{"formula": "Ba2Cd3Bi4", "sg": "Cmce", "xc": "r²SCAN+rVV10", "formation energy [eV per atom]": -0.6}
{"formula": "NbBe2C2", "sg": "P-3m1", "xc": "DFT-r2SCAN", "bulk modulus [GPa]": 252}
{"formula": "Ba2Mn2CuAlP4", "sg": "P4_2/nmc", "xc": "DFT-r2SCAN", "largest atomic moment [μB]": 3.65, "magnetisation [T]": 0.00, "lead of parallel spins over the best other order [meV per magnetic atom]": -524}
{"formula": "Mn4SeS3", "sg": "P-6m2", "xc": "DFT-r2SCAN", "magnetic moment [μB per atom]": 0.0}
{"formula": "CsNaCa2Bi2", "sg": "P-3m1", "xc": "DFT-r2SCAN", "magnetic moment [μB per atom]": 0.0}
{"formula": "SrCrSb", "sg": "P4/nmm", "xc": "r²SCAN+rVV10", "magnetic moment [μB per atom]": 0.0}
{"formula": "Be2ZnP2", "sg": "P-3m1", "xc": "DFT-HSE06", "theoretical band gap [eV]": 0.0}
{"formula": "palladium dibromide", "sg": "C2/m", "xc": "DFT-HSE06", "theoretical least direct gap [eV]": 2.26}
{"formula": "silver tantalate", "sg": "P-62m", "xc": "DFT-r2SCAN", "volume [Å³ per atom]": 14, "experimental value": "AgTaO3 (R3c): volume 12.10 Å³/atom (diffraction)"}
{"formula": "Ta3Ir7Cu10", "sg": "P4/mmm", "xc": "DFT-PBE", "density [g/cm³]": 15.31, "energy above competing phases [meV/atom]": 46, "cohesive energy [eV/atom]": 5.84, "states at Fermi level [per eV per atom]": 0.38}
{"formula": "LaZr2S4", "sg": "P2/m", "xc": "DFT-r2SCAN", "shear modulus [GPa]": 40, "Young's modulus [GPa]": 104}
{"formula": "Al2SiCN2", "sg": "P6_3mc", "xc": "DFT-r2SCAN", "formation energy [eV per atom]": -1.2}
{"formula": "perovskite SmVO3", "xc": "DFT-PBE", "formation energy [eV per atom]": -2.9}
{"formula": "NaRh2O4", "sg": "Fd-3m", "xc": "DFT-r2SCAN", "volume [Å³ per atom]": 12, "experimental value": "NaRh2O4 (Pnma): volume 10.51 Å³/atom (diffraction)"}
{"formula": "AmCmO3", "sg": "P3m1", "xc": "DFT-HSE06", "theoretical least direct gap [eV]": 3.13}
{"formula": "CuAu-type NiPt", "xc": "DFT-r2SCAN", "density [g/cm³]": 16.06, "cohesive energy [eV/atom]": 5.30, "states at Fermi level [per eV per atom]": 1.01}